Computed values

At the DFT-PBEsol level, AlCuRu (space group P3m1, no. 156) (9 GPa) (remark: without LO-TO splitting) shows a highest phonon wavenumber at q = 0 (without LO–TO splitting) of 378 1/cm.
According to PET-MAD-S 1.6+D3(BJ) (machine-learned potential), Al2GaIn2P5 (space group R3m, no. 160) (remark: without LO-TO splitting) has a highest phonon wavenumber at q = 0 (without LO–TO splitting) of 462 1/cm.
According to PET-OMat-S (machine-learned potential), SnBi (space group I-4m2) (+2.4% biaxial strain in the (100) plane) (remark: without LO-TO splitting) has a highest phonon wavenumber at q = 0 (without LO–TO splitting) of 73 1/cm.
According to DFT-PBEsol, MoCrC2 (space group P4/mmm, no. 123) (remark: without LO-TO splitting) has a highest phonon wavenumber at q = 0 (without LO–TO splitting) of 598 1/cm.
At the DFT-PBEsol level, 4H-SiC (uniaxially strained by +2.4% along [1-100]) (remark: without LO-TO splitting) shows a highest phonon wavenumber at q = 0 (without LO–TO splitting) of 899 1/cm. In experiments on unstrained SiC (3C (zinc blende), F-43m), the highest zone-centre phonon is 797.5 cm⁻¹ (292 K, FTIR reflectance).
According to MACE-MPA-0 (machine-learned potential), B1 VC (6 GPa) (remark: without LO-TO splitting) has a highest phonon wavenumber at q = 0 (without LO–TO splitting) of 488 1/cm.
According to DFT-PBE, HfO2 (space group P4_2/nmc, no. 137) (+1% (001) biaxial strain) (remark: without LO-TO splitting) has a highest phonon wavenumber at q = 0 (without LO–TO splitting) of 637 1/cm. In experiments on unstrained HfO2 (monoclinic, P21/c), the highest zone-centre phonon is 774 cm⁻¹ (highest Raman-active mode, Raman spectroscopy).
At the MACE-MPA-0 (machine-learned potential) level, 2H-InCuO2 (-1.2% (0001) biaxial strain) (remark: without LO-TO splitting) shows a highest phonon wavenumber at q = 0 (without LO–TO splitting) of 641 1/cm. Experimentally, unstrained InCuO2 (3-layer polytype, R-3m) has a highest zone-centre phonon of 678 cm⁻¹ (powder, Raman).
At the rigid-ion Morse (force field) level, cubic perovskite ZrBaO3 (+3% (001) biaxial strain) (remark: without LO-TO splitting) shows a highest phonon wavenumber at q = 0 (without LO–TO splitting) of 867 1/cm. In experiments on unstrained ZrBaO3 (cubic perovskite, Pm-3m), the highest zone-centre phonon is 516 cm⁻¹ (single crystal, infrared reflectivity with Kramers-Kronig analysis).
At the PBE+D3 level, AlBNAs (space group P-6m2) (remark: without LO-TO splitting) shows a highest phonon wavenumber at q = 0 (without LO–TO splitting) of 941 1/cm.
According to MACE-MPA-0 (machine-learned potential), Nb2Ru3HfN6 (space group P3m1, no. 156) (remark: doubtful: it relaxed to a cell whose proportions differ from the given one's by over 8%; without LO-TO splitting) has a highest phonon wavenumber at q = 0 (without LO–TO splitting) of 525 1/cm.
At the MACE-MPA-0 (machine-learned potential) level, Fe2Co2N (space group P4/mmm) (remark: without LO-TO splitting) shows a highest phonon wavenumber at q = 0 (without LO–TO splitting) of 595 1/cm.
According to DFT-PBE, gamma′-Co3Nb (remark: without LO-TO splitting) has a highest phonon wavenumber at q = 0 (without LO–TO splitting) of 255 1/cm.
According to DFT-PBE, a 2D sheet of ordered Hf0.5Zr0.5S2 (remark: without LO-TO splitting) has a highest phonon wavenumber at q = 0 (without LO–TO splitting) of 325 1/cm.
At the DFT-PBEsol level, a 2D sheet of MoS2 (+1.6% in-plane uniaxial strain perpendicular to the shortest lattice vector, other dimensions fixed) (remark: without LO-TO splitting) shows a highest phonon wavenumber at q = 0 (without LO–TO splitting) of 468 1/cm.
According to DFT (LDA), Ir2YSi2 (space group I4/mmm, no. 139) (9 GPa) (remark: without LO-TO splitting) has a highest phonon wavenumber at q = 0 (without LO–TO splitting) of 551 1/cm.
According to PET-MAD-S 1.6 (machine-learned potential), AlCuNb2 (space group Pmmm, no. 47) ((001)-plane biaxial strain: +2%, cell clamped out of plane) (remark: without LO-TO splitting) has a highest phonon wavenumber at q = 0 (without LO–TO splitting) of 323 1/cm.
At the GFN1-xTB (tight binding) level, AlGaInP3 (space group P3m1, no. 156) (remark: without LO-TO splitting) shows a highest phonon wavenumber at q = 0 (without LO–TO splitting) of 388 1/cm.
According to DFT (LDA), PtS2 (space group P-3m1, no. 164) (-1% (0001) biaxial strain) (remark: without LO-TO splitting) has a highest phonon wavenumber at q = 0 (without LO–TO splitting) of 354 1/cm. As measured, PtS2 (P-3m1) has a highest zone-centre phonon of 343 cm⁻¹ (film, Raman).
According to LAK, CsI (space group Fm-3m) (remark: without LO-TO splitting) has a highest phonon wavenumber at q = 0 (without LO–TO splitting) of 70 1/cm. Experiment gives CsI (Pm-3m) a highest zone-centre phonon of 63.7 cm⁻¹ (give or take 1.7).
According to PET-OMat-S (machine-learned potential), Ga5ScN6 (space group Cm) (remark: without LO-TO splitting) has a highest phonon wavenumber at q = 0 (without LO–TO splitting) of 679 1/cm.
At the SevenNet-l3i5 (machine-learned potential) level, AlInCu2S4 (space group P-3m1, no. 164) (remark: without LO-TO splitting) shows a highest phonon wavenumber at q = 0 (without LO–TO splitting) of 429 1/cm.
At the DFT-PBEsol level, K2S3 (space group Cmc2_1, no. 36) (-1.5% (001) biaxial strain) (remark: without LO-TO splitting) shows a highest phonon wavenumber at q = 0 (without LO–TO splitting) of 450 1/cm.
At the DFT-PBEsol level, AuRbTe2 (space group P6_3/mmc, no. 194) (remark: without LO-TO splitting) shows a highest phonon wavenumber at q = 0 (without LO–TO splitting) of 129 1/cm.